DFT results

[hybrid DFT (HSE06)] chalcopyrite CdSiAs2 (I-42d): computed widest gap near the Fermi level = 1.508 eV, computed gap between filled and empty levels = 1.508 eV [experiment: band gap 1.6 eV]
[SOGGA] HfNiGe2 (P4/nmm), (100) surface, 9.5 Å film: work function = 4.33 eV
[DFT (PBEsol)] Sc2Ga3AlN6 (Cmmm): lowest optical phonon at the zone centre (negative if imaginary) = 122.0 cm⁻¹
[DFT (PBEsol)] tetragonal Bi2CdSn (I-42d): elastic constant C33 = 47.20 GPa, elastic constant C44 = 16.48 GPa, Poisson's ratio (Hill average) = 0.352, longitudinal speed of sound in a polycrystal = 2.713 km/s, transverse speed of sound in a polycrystal = 1.298 km/s, elastic Debye temperature = 129.8 K
[WC] tetragonal IrSn4 (P4/nbm): density of states within about 0.2 eV of the Fermi level = 0.341 states/eV per atom
[DFT (PBEsol)] triclinic PtSn3Sr3 (P-1), strontium-site lanthanum (LaSr) (15-fold site), 1 out of 12 (remark: doubtful: the average over energy may be far from the value at the Fermi level itself, and can even change the other way): density of states within about 0.4 eV of the Fermi level = 0.439 states/eV per atom
[PBEsol+DMFT] tetragonal BiLaNi2Sb (P4/nmm), (100) surface, film thickness 6.8 Å: largest lasting moment of a d shell in the paramagnet = 0.153 μB, largest instantaneous moment of a d shell = 0.992 μB, mass enhancement of the quasiparticles = 1.375
[PBEsol+DMFT] WFe4Al (F-43m), Zn substituting for Al, 1 in 4: largest lasting moment of a d shell in the paramagnet = 0.897 μB, largest instantaneous moment of a d shell = 1.986 μB
[r2SCAN+rVV10] Ta6W2SeSTe14 (Pm) (remark: doubtful: the cells may differ in a second way, such as a distortion that only some of them made, so their differences needn't come from the stated change): lattice constant a = 6.271 Å, lattice constant b = 3.605 Å
[DFT (LDA)] rhombohedral FGaS (R3m), nanosheet, 1-layer slab (remark: doubtful): ionization potential = 7.20 eV
[MACE-MPA-0 (machine-learned potential)] rhombohedral Cu9In2Zr (R-3m), neutral vacant indium site (VIn), 36-atom supercell, elemental reference states: formation energy = 1.27 eV
[DFT (PBEsol)] Hf4TiC5 (I4/m), (100) surface, 7.2 Å film: work function = 3.63 eV
[hybrid DFT (HSE06)] rhombohedral B2O6RaSn (R-3), oxygen-site nitrogen (NO), 1 out of 18: lattice constant a = 5.078 Å, lattice constant c = 18.09 Å, mean distance from the doped site to its nearest neighbour = 1.432 Å, change in volume per atom = 0.814 %
[DFT (PBEsol)] La8P3NS3 (R-3m), Cl substituting for S, 1 in 6: substitution energy = 0.53 eV
[HSE12s] cubic H6Na2Pd (Fm-3m), (111) surface, film thickness 16.7 Å: ionization potential = 6.41 eV
[DFT (r2SCAN)] cubic In3RuY (Pm-3m), ruthenium-site cobalt (CoRu), 1 out of 6: density of states within about 0.4 eV of the Fermi level = 0.435 states/eV per atom
[DFT (LDA)] trigonal S2TiV (P-31m) (remark: doubtful: it includes the strain energy of another functional's geometry): energy of mixing from TiS and VS in the P63/mmc structure = 11.45 meV/atom
[hybrid DFT (HSE06)] Al4AsSb3 (I-42m): computed widest gap near the Fermi level = 1.668 eV, computed gap between filled and empty levels = 1.668 eV
[r2SCAN+rVV10] cubic AlCuNbNi (F-43m), (110) surface, film thickness 10.6 Å: density of states within about 0.2 eV of the Fermi level = 0.454 states/eV per atom
[MS-PBEl] tetragonal CuOPU (P4/nmm): net magnetic moment = 0.49 μB per atom
[DFT (PBEsol)] Ge2I6Sr, neutral vacant iodine site (VI) (next to 3 Ge) in a sheet, 27-atom host supercell: height between the outermost atoms = 3.709 Å, mean outward shift of the defect site's first shell of neighbours = -0.141 Å, largest shift of a host atom = 0.288 Å
[DFT (r2SCAN)] orthorhombic Cd3HgTe4 (Pmm2), neutral cadmium-on-mercury antisite defect (CdHg), 32-atom host supercell: computed widest gap near the Fermi level = 0.802 eV, computed gap between filled and empty levels = 0.802 eV [experiment: Cd0.75Hg0.25Te (alloy, F-43m): optical gap 1.03 eV (film, electrodeposited, annealed at 300 C, optical absorption)]
[DFT (PBEsol)] orthorhombic SiSn (Fmmm), (001) surface, H-terminated 21.9 Å slab: density of states within about 0.2 eV of the Fermi level = 0.071 states/eV per atom, surface energy relative to the bulk and H2 molecules = 0.738 J/m²
[r2SCAN+rVV10] orthorhombic CrRu3 (Imm2), (100) surface, film thickness 8.0 Å (remark: doubtful: a missing or small moment may come from starting with too little spin, or none): density of states within about 0.2 eV of the Fermi level = 1.125 states/eV per atom
[DD-PBE0] cubic AlAuLiSc (F-43m), scandium-site lutetium (LuSc), 1 out of 8: computed widest gap near the Fermi level = 0.509 eV, computed gap between filled and empty levels = 0.509 eV
[DFT (r2SCAN)] tetragonal Au6GeIn2Sn7Sr4 (I-42m): density of states within about 0.4 eV of the Fermi level = 0.277 states/eV per atom
[PBEsol+SOC] cubic zirconium (Zr) (Fm-3m), (110) surface, film thickness 14.2 Å: surface energy = 1.83 J/m² [experiment: Zr (α (hcp), P63/mmc): mean surface energy 1.9 J/m²]
[rVV10] PdSnSe3 (P21/m), sheet, 2 layers (remark: doubtful: the k-mesh, or the interpolation on it, may be too coarse): density of states within about 0.2 eV of the Fermi level = 0.381 states/eV per atom
[DFT (LDA)] triclinic C6Ge3Si5 (P1), carbon-site sulfur (SC) (site 6 of 6), 1 out of 12 (remark: doubtful: it includes the strain energy of another functional's geometry): substitution energy = 1.57 eV
[hybrid DFT (HSE06)] monoclinic Al2Ga3P4Sb (Cm), (010) surface, film thickness 5.9 Å: mean distance to the nearest neighbour = 2.372 Å, distance between the film's outermost nuclei = 4.867 Å, shortest distance between two atoms = 2.318 Å
[MS2] Li2SiO3 (Cmc21), neutral Li-on-Si antisite, 36-atom cell: computed widest gap near the Fermi level = 4.635 eV, computed gap between filled and empty levels = 0.594 eV
[r2SCAN+SOC] monoclinic Al3C9Ta11Ti (Cm), intermediate pair (remark: doubtful: it includes the strain energy of another functional's geometry): interaction energy of the pair (negative for attraction) = 0.306 eV